When Hg₃BO₃ [R3̄, No. 148] is calculated with r2SCAN with independent particles and HSE06's gap, where absorption reaches 1 per μm (remark: by direct transitions alone, 0.71 eV above the indirect gap), the E(α = 1 μm⁻¹) is 2.81 eV.

When NaGaS2 [Pna21] is calculated with r2SCAN (remark: without LO-TO splitting), the maximum zone-center phonon frequency (no LO-TO splitting) is 394 1/cm.

When Au₂Se [P4/nmm, No. 129] is calculated with r2SCAN+rVV10, the calculated density is 10.91 g/cm^3, the energy above the lowest-energy combination of other phases is 106 meV per atom and the cohesive energy per atom is 3.40 eV/atom.

We ran HSE06 on BiSb(PO₄)₂ [Pm, No. 6] and found that its calculated direct gap E_g^dir is 5.50 eV.

We ran r2SCAN on CaMgCdN₂ [P3m1, No. 156] and found that its r2SCAN electronic dielectric constant is 7.26.

When ThHf(CN₂)N₂ [P3m1, No. 156] is calculated with r2SCAN, the formation energy per atom is -1.3 eV/atom.

When RbMg₄Sb₃ [P4/mmm, No. 123] is calculated with r2SCAN+rVV10, the calculated density is 3.70 g/cm^3, the energy above the lowest-energy combination of other phases is 0 meV per atom and the cohesive energy per atom is 2.66 eV/atom.

We ran PBEsol on PtIrO₄ [Cmmm, No. 65] and found that its calculated density is 11.68 g/cm^3 and its DOS(E_F) is 0.71 per eV per atom.

We ran r2SCAN on WPt [P4/mmm, No. 123] and found that its formation energy per atom is -0.2 eV/atom.

We ran r2SCAN on C15 LuFe₂ [Fd3̄m, No. 227] and found that its calculated density is 10.14 g/cm^3, its energy above the lowest-energy combination of other phases is 5 meV per atom, its cohesive energy per atom is 4.61 eV/atom and its DOS(E_F) is 1.01 per eV per atom.

When ullmannite-type PdSbS [P2₁3, No. 198] is calculated with r2SCAN, the calculated density is 7.10 g/cm^3, the energy above the lowest-energy combination of other phases is -49 meV per atom, the cohesive energy per atom is 3.65 eV/atom and the DOS(E_F) is 0.35 per eV per atom.

When lanthanum beryllate [C2/c, No. 15] is calculated with r2SCAN, the electronic contribution to the dielectric constant is 4.23, the lowest zone-centre optical mode frequency is 56 1/cm, the highest optical phonon frequency for q → 0 including the nonanalytic term is 909 1/cm, the lowest polar phonon frequency is 56 1/cm and the static birefringence is 2.69.

We ran the Bethe-Salpeter equation (on r2SCAN's bands) on K3SbS4 [Cmc21] and found that its total oscillator strength f_tot of the first bright exciton is 0.31 per nm³, its exciton singlet–triplet splitting is 323.2 meV, its oscillator strength f of the lowest-energy bright exciton, maximized over light polarization is 0.9 per nm³, its BSE binding energy of the lowest singlet exciton is 1.110 eV, its energy offset ΔE of the lowest optically bright exciton from the lowest singlet state is 490 meV and its energy of the first non-dark singlet exciton relative to the lowest singlet is 485 meV.

When La2CBr2 [R-3m] is calculated with rev-vdW-DF2, the calculated direct gap E_g^dir is 0.38 eV.

When CaWN₃ [P1, No. 1] is calculated with r2SCAN, the magnetic moment per atom is 0.0 μB/atom.

When caesium phosphate [Pmmn, No. 59] is calculated with r2SCAN, the volume is 22 Å^3/atom.

We ran time-dependent r2SCAN on MoAl₃B₈ [Cmmm, No. 65] and found that its TDDFT principal electron energy-loss peak position is 23.2 eV.

When NbS₂ICl [P1̄, No. 2] is calculated with rev-vdW-DF2, the calculated density is 4.24 g/cm^3 and the energy above the lowest-energy combination of other phases is 5 meV per atom.

We ran at 1064 nm, r2SCAN carried to HSE06's gap by Miller's rule on KHg(CO3)F [P-6] (wavelength: 1064) and found that its max. d_eff (phase-matched, λ = 1064 nm) is 5.29 pm/V, its nonlinear optical figure of merit d²/n³ for phase matching at 1064 nm is 5.83 pm²/V², its orientationally averaged second-order non-linear coefficient d for a 1064 nm pump is 4.48 pm/V and its largest second-harmonic d coefficient for all-parallel polarisations at a fundamental wavelength of 1064 nm is 6.49 pm/V.

We ran PBEsol, quasi-harmonic to first order on Ti₂AlN MAX phase and found that its mean linear thermal expansivity at 300 K calculated with the PBEsol functional is 7.4 ×10⁻⁶ K⁻¹, its linear thermal expansivity α averaged from 300 K to 1000 K using the PBEsol functional is 8.7 ×10⁻⁶ K⁻¹ and its GGA-PBEsol mean Grüneisen coefficient at 300 K is 1.39. When it is measured, the linear thermal expansion coefficient is 8.8 10⁻⁶/K (polycrystal, 298 to 1573 K, dilatometry).

We ran r2SCAN on NaGe2N3 [Cmc21] and found that its electron band mass is 0.29 m_0.

We ran isotropic Eliashberg theory in PBEsol on ReTc₃ [P6̄m2, No. 187] and found that its isotropic Migdal–Eliashberg critical temperature is 8.0 K.

We ran r2SCAN on Li₃Ga₂ [R3̄m, No. 166] and found that its volume is 15 Å^3/atom. Experiment gives it a volume of 15.30 Å³/atom (diffraction).

When Mg2PtGa [F-43m] is calculated with r2SCAN, the magnetic moment per atom is 0.0 μB/atom.

When chalcopyrite cadmium germanium arsenide is calculated with r2SCAN+D4, the formation energy per atom is -0.1 eV/atom. Experiment gives it a formation enthalpy of -0.168 eV/atom.

When PtGeTe [Pca2₁, No. 29] is calculated with r2SCAN, the formation energy per atom is -0.5 eV/atom.

When Fe₂CoCu₂Al₄ [I4/mmm, No. 139] is calculated with r2SCAN, the maximum magnetic moment on an individual atom is 1.03 μB, the saturation magnetization is 0.00 T and the unsigned degree of spin polarisation at E_F is 0.0 %.

When Na₃Dy₂(BO₃)₃ [Amm2, No. 38] is calculated with r2SCAN, of the electrons alone, at long wavelengths, the refr. index is 1.728 and the birefringence δ is 0.030.

We ran r2SCAN on BaMnZnP₂ [I4̄m2, No. 119] and found that its electron band mass is 0.52 m_0.

We ran r2SCAN+rVV10 on Na3LiF2 [R-3m] and found that its calculated density is 1.84 g/cm^3, its energy above the lowest-energy combination of other phases is 175 meV per atom, its cohesive energy per atom is 3.02 eV/atom and its DOS(E_F) is 0.13 per eV per atom.

We ran r2SCAN+rVV10 on LiCu₃Se₂ [C2/m, No. 12] and found that its formation energy per atom is -0.4 eV/atom.

When Ra2SrI6 [Immm] is calculated with r2SCAN, of the electrons alone, the birefringence δ is 0.004 and the refr. index is 1.879.